Computed values

1. EuVO3 (No. 221): GGA-PBE enthalpy of formation -2.76 eV/atom
2. Li2BaSnS4 (No. 121): GGA-PBE enthalpy of formation -1.27 eV/atom
3. NaSe (No. 189): HSE enthalpy of formation -0.92 eV/atom [observed: formation enthalpy -46.4 kcal/mol (298 K)]
4. Ba2CeNbO6 (C2/m): r2SCAN+U enthalpy of formation -3.40 eV/atom
5. β-Bi5O7I: HSE06+D3 enthalpy of formation -1.15 eV/atom
6. o-LiBH4: r²SCAN enthalpy of formation -0.37 eV/atom [observed: formation enthalpy -184.7 kJ/mol (powder, 298.15 K, calorimetry of hydrolysis in aqueous HCl)]
7. TmAgTe2 (I41/amd): r2SCAN+rVV10 enthalpy of formation -0.97 eV/atom
8. corundum-type Cr2O3: r2SCAN+U enthalpy of formation -2.38 eV/atom [observed: formation enthalpy -1140 kJ/mol (trigonal, 298 K)]
9. Ag2LaAlS4 (No. 121): r²SCAN enthalpy of formation -1.22 eV/atom
10. Cr3ZrS6 (No. 12): r²SCAN enthalpy of formation -1.17 eV/atom
11. MnFe2B (No. 62): r²SCAN enthalpy of formation -0.18 eV/atom
12. CuFeS4 (No. 14): GGA-PBE enthalpy of formation -0.28 eV/atom
13. ScMnBe (No. 74): r²SCAN enthalpy of formation -0.13 eV/atom
14. Co2NiB3 (P21/m): r²SCAN enthalpy of formation -0.28 eV/atom
15. Ni3P4 (No. 12): GGA-PBE enthalpy of formation -0.36 eV/atom
16. UNpSe5 (No. 105): GGA-PBE enthalpy of formation -1.00 eV/atom
17. CaBe3O4 (P-62c): r²SCAN enthalpy of formation -2.96 eV/atom
18. Na3TlBr4 (No. 47): r2SCAN+rVV10 enthalpy of formation -1.55 eV/atom
19. Cs2GeCl6 (No. 225): r2SCAN+rVV10 enthalpy of formation -1.74 eV/atom [observed: formation enthalpy -1451 kJ/mol (single crystal, 298 K)]
20. RbTlCl2 (Fm-3m): r²SCAN enthalpy of formation -1.69 eV/atom
21. MgSe2I (No. 3): r2SCAN+rVV10 enthalpy of formation -0.74 eV/atom
22. HoPt2Si (Pnma): GGA-PBE enthalpy of formation -1.17 eV/atom
23. KAsO3 (No. 148): r²SCAN enthalpy of formation -1.67 eV/atom
24. BaCa6 (No. 139): r²SCAN enthalpy of formation 0.03 eV/atom
25. Ag3CuF6 (No. 128): r²SCAN enthalpy of formation -1.43 eV/atom
26. LaScSe3 (No. 62): HSE enthalpy of formation -2.13 eV/atom
27. La2O2(TeO3) (No. 2): GGA-PBE enthalpy of formation -2.57 eV/atom
28. Y2Rh3Si (R-3m): r²SCAN enthalpy of formation -1.00 eV/atom
29. Al2Si5O13 (No. 5): r2SCAN+D4 enthalpy of formation -3.01 eV/atom
30. Li8B2O7 (No. 3): r²SCAN enthalpy of formation -2.17 eV/atom
31. NaNiO2 (No. 33): r2SCAN+U enthalpy of formation -1.20 eV/atom
32. CsMnScTe3 (Cmcm): r²SCAN enthalpy of formation -1.23 eV/atom